Calculated properties

When cobalt metaborate [C2/c] (↑↓↑↓ spin order) is calculated with LDA, the calculated band gap is 0.00 eV.

When CaRuAs [P4/nmm] is calculated with rVV10, the bulk modulus is 69 GPa.

When BaBiS3 [Pm-3m] is calculated with WC, the formation energy is -0.81 eV/atom.

When BaSr3O3 [R3m] is calculated with SevenNet-l3i5 (machine-learned potential), the volume is 28.3 Å³/atom.

When nitrogen [P63/mmc] (under an applied pressure of 1 GPa) is calculated with rev-vdW-DF2, the volume is 18.0 Å³/atom.

When IrCo5 [P-62m] is calculated with r2SCAN, the lattice constant a is 4.398 Å, the lattice constant c is 4.085 Å, the density is 11.82 g/cm³ and the mean distance to the nearest neighbour is 2.508 Å.

We ran PBEsol on YZn2In [Cmcm] and found that its calculated band gap is 0.00 eV.

We ran r2SCAN on SbInF6 [R-3] ((0001)-plane biaxial strain: -2.25%) and found that its lattice constant a is 5.269 Å, its lattice constant c is 15.49 Å, its density is 4.690 g/cm³, its mean distance to the nearest neighbour is 2.102 Å, its shortest distance from F to its first shell of neighbours is 2.090 Å and its longest distance from F to its first shell of neighbours is 2.190 Å.

In the lab, NaH6PO6 (P212121) shows a volume of 9.77 Å³/atom (diffraction). When NaH6PO6 [P212121] is calculated with PBEsol, the volume is 9.5 Å³/atom.

We ran r2SCAN on TiPdNiGa [F-43m] and found that its bulk modulus is 177 GPa.

We ran PBEsol on BaPb3 [R-3m] (uniaxially strained by +2.25% along [0001]) (remark: doubtful) and found that its energy relative to the unstrained cell is 2.866 meV/atom.

We ran r2SCAN on CV2 [P-3m1] (-1% biaxial strain in the (11-20) plane) and found that its strain normal to the (11-20) plane is 0.563 %.